First-principles data

Task: estimate the r²SCAN result for the point defect Cd_Zn (next to 4 S) in tetragonal Zn3S2Se (No. 119) (on 1 of 15 sublattice sites).
Answer: calculated widest gap in the density of states around E_F 2.218 eV and calculated highest occupied to lowest unoccupied eigenvalue gap 2.218 eV

Q: What does RS-DDH give for orthorhombic ZnSiN2?
A: The calculated widest gap in the density of states around E_F is 5.255 eV and the calculated highest occupied to lowest unoccupied eigenvalue gap is 5.255 eV.

Q: What does HSE give for the point defect Cl_Te (next to 3 Sc) in monoclinic SrSc2Te4 (strontium scandium telluride) (No. 11) (on 1 of 16 sublattice sites)?
A: The calculated widest gap in the density of states around E_F is 0.632 eV and the calculated highest occupied to lowest unoccupied eigenvalue gap is 0.000 eV.

Q: What does revPBE0 give for Ca6TiO8 (Fm-3m)?
A: The calculated widest gap in the density of states around E_F is 5.958 eV and the calculated highest occupied to lowest unoccupied eigenvalue gap is 5.958 eV.

Q: What does HSE give for the point defect As_Al in double perovskite Sr2AlTaO6 (on 1 of 4 sublattice sites) (remark: doubtful)?
A: The calculated widest gap in the density of states around E_F is 2.757 eV.

Task: estimate the HSE result for Se substituting for Ag in Ag2O3 (Fdd2) (25% Se) (remark: doubtful: the result may have an error that comes from the set-up or the analysis).
Answer: calculated widest gap in the density of states around E_F 1.732 eV

Q: What does HISS give for a neutral S vacancy (6-fold site) in LiSbS2 (R-3) (48-atom cell)?
A: The calculated widest gap in the density of states around E_F is 1.643 eV and the calculated highest occupied to lowest unoccupied eigenvalue gap is 1.643 eV.

Task: estimate the r2SCAN+rVV10 result for the neutral point defect V_Be in monoclinic RbBe2F5 (rubidium beryllium fluoride) (No. 5) (32-atom supercell) (remark: doubtful).
Answer: calculated widest gap in the density of states around E_F 5.574 eV

Experiment gives undoped MgTi2O5 (Cmcm) a band gap of 3.6 eV (298 K).
Task: estimate the HSE result for the point defect Cu_Ti in pseudobrookite MgTi2O5 (25% Cu-doped).
Answer: calculated widest gap in the density of states around E_F 2.107 eV and calculated highest occupied to lowest unoccupied eigenvalue gap 0.000 eV

Q: What does DSH give for the point defect As_P (site 3 of 3) in monoclinic SrPt4P6 (strontium platinum phosphide) (No. 15) (on 1 of 24 sublattice sites)?
A: The calculated widest gap in the density of states around E_F is 0.627 eV and the calculated highest occupied to lowest unoccupied eigenvalue gap is 0.627 eV.

Task: estimate the HSE06+D3(BJ) result for the point defect W_Mo in rhombohedral Nb2Mo2O11 (niobium molybdenum oxide) (No. 166) (on 1 of 4 sublattice sites).
Answer: calculated widest gap in the density of states around E_F 3.544 eV and calculated highest occupied to lowest unoccupied eigenvalue gap 3.544 eV

Q: What does HSE give for the point defect Pb_Ga in orthorhombic Mg2GaSbN4 (No. 31) (on 1 of 4 sublattice sites)?
A: The calculated widest gap in the density of states around E_F is 1.821 eV and the calculated highest occupied to lowest unoccupied eigenvalue gap is 0.000 eV.

Q: What does r2SCAN+rVV10 give for Sb substituting for Nb in LiNbO2 (P63/mmc) (1 in 8)?
A: The calculated widest gap in the density of states around E_F is 1.095 eV and the calculated highest occupied to lowest unoccupied eigenvalue gap is 0.156 eV.

Task: estimate the N12 result for the point defect Au_Pb (site 4 of 7) in monoclinic Pb7S3SeTe3 (No. 8) (on 1 of 21 sublattice sites).
Answer: calculated widest gap in the density of states around E_F 0.389 eV and calculated highest occupied to lowest unoccupied eigenvalue gap 0.000 eV

Q: What does HSE give for the point defect Zn_Cd (site 2 of 3) in rhombohedral ScCd3InO6 (scandium cadmium indium oxide) (No. 160) (on 1 of 12 sublattice sites)?
A: The calculated widest gap in the density of states around E_F is 1.892 eV and the calculated highest occupied to lowest unoccupied eigenvalue gap is 1.892 eV.

Q: What does r2SCAN+rVV10 give for hexagonal Cd3SSeTe (No. 186)?
A: The calculated widest gap in the density of states around E_F is 0.461 eV and the calculated highest occupied to lowest unoccupied eigenvalue gap is 0.461 eV.

Q: What does HSE give for monoclinic In7GaP7As (No. 6)?
A: The calculated widest gap in the density of states around E_F is 1.268 eV and the calculated highest occupied to lowest unoccupied eigenvalue gap is 1.268 eV.

Task: estimate the GGA-PBEsol result for Ga7P3As4 (R3).
Answer: calculated widest gap in the density of states around E_F 1.013 eV and calculated highest occupied to lowest unoccupied eigenvalue gap 1.013 eV

Q: What does HSEsol give for the point defect Cd_Sc in monoclinic Na3ScF6 (sodium scandium fluoride) (No. 14) (on 1 of 4 sublattice sites)?
A: The calculated widest gap in the density of states around E_F is 6.872 eV, the calculated highest occupied to lowest unoccupied eigenvalue gap is 0.560 eV, the total magnetization of the cell is 1 μB and the maximum spin magnetic moment on a single atom is 0.251 μB.

Q: What does SG4 give for HgZn3S4 (P-43m)?
A: The calculated widest gap in the density of states around E_F is 1.303 eV and the calculated highest occupied to lowest unoccupied eigenvalue gap is 1.303 eV.

In the lab, undoped ScVO4 (I41/amd) shows an optical gap of 3.49 eV (77 K, lowest band of the luminescence excitation spectrum).
Task: estimate the GGA-PBEsol result for the point defect Ca_V in zircon-type ScVO4 (on 1 of 8 sublattice sites) (remark: doubtful).
Answer: calculated widest gap in the density of states around E_F 1.727 eV

Q: What does r²SCAN give for monoclinic AuInTe2 (gold indium telluride) (No. 4)?
A: The calculated widest gap in the density of states around E_F is 0.487 eV and the calculated highest occupied to lowest unoccupied eigenvalue gap is 0.487 eV.

When undoped Sr2CuInO3S (P4/nmm) is measured, the band gap is 2.29 eV (powder, diffuse reflectance).
Task: estimate the r²SCAN result for the point defect Ba_Sr (4-fold site) in tetragonal Sr2CuInO3S (No. 129) (on 1 of 8 sublattice sites).
Answer: calculated widest gap in the density of states around E_F 1.118 eV and calculated highest occupied to lowest unoccupied eigenvalue gap 1.118 eV

Q: What does r2SCAN+D3(BJ) give for a neutral O vacancy (site 1 of 2) in MgY2HfO6 (R3) (40-atom cell)?
A: The calculated widest gap in the density of states around E_F is 3.111 eV and the calculated highest occupied to lowest unoccupied eigenvalue gap is 1.829 eV.